1. AsCu3 in Pm-3m: DFT (PBEsol) ρ 8.712 g/cm³, mean nearest-neighbour distance 2.616 Å, a-axis lattice constant 3.699 Å, As-site bond length averaged over the 12 nearest neighbours 2.616 Å; vs experimental value: AsCu3 (hexagonal): density = 8 g/cm³
2. As<sub>2</sub>MgO<sub>6</sub> in #113: DFT (PBEsol) cell volume per atom 10 Å³ per atom
3. CoCuTi<sub>2</sub> in #123: optB88-vdW density of states within about 0.2 eV of the Fermi energy 1.308 states/eV per atom, mean Fermi velocity ⟨v<sub>F</sub>⟩ 2.094 10⁵ m/s, spin polarisation near the Fermi level 5.06 %, maximum local spin moment 0.610 Bohr magnetons
4. BaCaSn2O6 in No. 123: rigid-ion Morse (force field) lowest optical phonon frequency at Γ (imaginary shown as negative) -64.18 cm^-1
5. Au<sub>2</sub>MgSe<sub>4</sub>Si in #121: r2SCAN meta-GGA (remark: doubtful: the gap is so narrow that the bands may be inverted) hole conductivity effective mass (directional harmonic mean) 0.125 m_0
6. rock-salt thallium monochloride in #225, -2% biaxial strain parallel to (110): GAM static k value 18; vs experimental value: unstrained TlCl (Pm-3m): static permittivity = 31.9 (table mostly at 300 K)
7. baddeleyite-type TiO2 in P21/c: r2SCAN meta-GGA cell volume per atom 10 Å³ per atom; vs experimental value: volume = 8.68 Å³/atom (diffraction)
8. MoSe<sub>4</sub>Te<sub>2</sub>V<sub>2</sub> in #187: HSE06 hybrid DFT computed energy gap 0.0 eV